Computed values

| Crystal | Symmetry | Case | Functional | Remark | Result | lab value |
|---|---|---|---|---|---|---|
| PbMn2Br6 | C2/m | sheet, 2 layers | r²SCAN+rVV10 | - | largest atomic spin magnetic moment 4.517 μB | - |
| Mn2MgP2O8F2 | P1 | - | EV93 | - | largest atomic spin magnetic moment 3.730 μB | - |
| Pb2FeTaO6 | I4/m | (100) surface, 8.4 Å film | GGA-PBEsol | not the ground state | largest atomic spin magnetic moment 3.782 μB | - |
| MnTiVSe4 | P1 | - | r²SCAN+rVV10 | - | largest atomic spin magnetic moment 4.387 μB | - |
| fergusonite NbGdO4 | - | N incorporated on the O sublattice (3-fold site), 1/16 substitution | GGA-PBEsol | - | largest atomic spin magnetic moment 6.877 μB | - |
| YLaO3 | P6/mmm | N incorporated on the O sublattice, 1/18 substitution | LDA | doubtful: differences from other cells or methods may come from unequal k-meshes, smearings or other settings | largest atomic spin magnetic moment 0.867 μB | - |
| CoPtCu2 | I-4m2 | (100) surface, 7.4 Å film | r²SCAN | - | largest atomic spin magnetic moment 2.151 μB | - |
| RuTiSr3O7 | I4mm | neutral vacancy on the Sr sublattice (site 1 of 3), 48-site supercell | r²SCAN | - | largest atomic spin magnetic moment 1.474 μB | - |
| MnYGeO5 | P-1 | - | r²SCAN | - | largest atomic spin magnetic moment 3.365 μB | - |
| MnKCl3 | P4/mbm | - | WC | not the ground state | largest atomic spin magnetic moment 4.356 μB | MnKCl3 (orthorhombic, Pnma): ordered moment = 3.78 μB (for Mn, 1.4 K) |
| VCs2F4 | I4/mmm | - | GGA-PBEsol | not the ground state | largest atomic spin magnetic moment 2.338 μB | - |
| EuKSiS4 | P21/m | Ga incorporated on the Si sublattice, 1/4 substitution | HSE | - | largest atomic spin magnetic moment 6.612 μB | - |
| NiSnF6 | R-3 | - | HLE17 | - | largest atomic spin magnetic moment 1.750 μB | - |
| MnHg2MgTe4 | P-4m2 | - | r²SCAN+rVV10 | - | largest atomic spin magnetic moment 4.572 μB | - |
| (0001)-oriented Co3Fe4 surface | R-3m | 17.0 Å slab | GGA-PBEsol | - | largest atomic spin magnetic moment 2.985 μB | - |
| SnMn4O8 | C2/m | - | LAK | not the ground state | largest atomic spin magnetic moment 3.777 μB | - |
| (110)-oriented AlMnSi surface | I4mm | 6.4 Å slab | r²SCAN | - | largest atomic spin magnetic moment 2.826 μB | - |
| AgNi2GaF8 | Cmmm | - | r²SCAN+rVV10 | - | largest atomic spin magnetic moment 1.758 μB | - |
| V2DyK3O8 | P-3m1 | - | GGA-PBEsol | not the ground state | largest atomic spin magnetic moment 4.842 μB | - |
| (10-10)-oriented Co3Y2Ge surface | P63/mmc | 13.4 Å slab | HSE12s | doubtful: the cells may be in different spin or electronic states, so their differences needn't come from the stated change | largest atomic spin magnetic moment 2.156 μB | - |
| AuRbI4O12 | C2 | neutral vacancy on the I sublattice (site 2 of 2), 36-site supercell | r²SCAN | doubtful: the result may have an error that comes from the set-up or the analysis | largest atomic spin magnetic moment 0.322 μB | - |
| (110)-oriented AlFeO4 surface | I41md | 8.7 Å slab | GGA-PBEsol | not the ground state | largest atomic spin magnetic moment 2.071 μB | - |
| VLi2GeO5 | P4/nmm | - | r²SCAN+SOC | - | largest atomic spin magnetic moment 1.003 μB; maximum absolute m_orb over all atomic sites 0.011 μB | - |
| Sb3O4Cl | P2/c | neutral vacancy on the Cl sublattice, 32-site supercell | GGA-PBEsol | doubtful: the result may have an error that comes from the set-up or the analysis | largest atomic spin magnetic moment 0.035 μB | - |
| MnLi2Br4 | Cmmm | Cd incorporated on the Li sublattice, 1/8 substitution | r²SCAN | - | largest atomic spin magnetic moment 4.603 μB | - |
| MgNaAsO4 | I-4 | Mo incorporated on the As sublattice, 1/5 substitution | Hartree-Fock | doubtful: the result may have an error that comes from the set-up or the analysis | largest atomic spin magnetic moment 0.607 μB | - |
| MnCoO4 | Imma | (110) surface, 8.0 Å film | HISS | - | largest atomic spin magnetic moment 2.844 μB | - |
| La2ZnIrO6 | P21/c | (010) surface, 11.5 Å film | HSE12s | - | largest atomic spin magnetic moment 0.599 μB | - |
| Fe3GeTe2 | P63/mmc | - | HSE06+D3(BJ) | - | largest atomic spin magnetic moment 3.139 μB | ordered moment = 1.625 μB (for Fe, saturation moment per Fe at 0 K) |
| (010)-oriented WNiO4 surface | P21/c | 7.0 Å slab | BEEF-vdW | - | largest atomic spin magnetic moment 1.561 μB | - |
| SrHfO3 | R-3c | neutral Hf vacancy, 30-atom cell | GGA-PBEsol | doubtful: the cell's symmetry or starting geometry may have kept it from a lower structure | largest atomic spin magnetic moment 0.471 μB | - |
| (100)-oriented TiK2F5 surface | Immm | 4.0 Å slab | HSE | - | largest atomic spin magnetic moment 0.738 μB | - |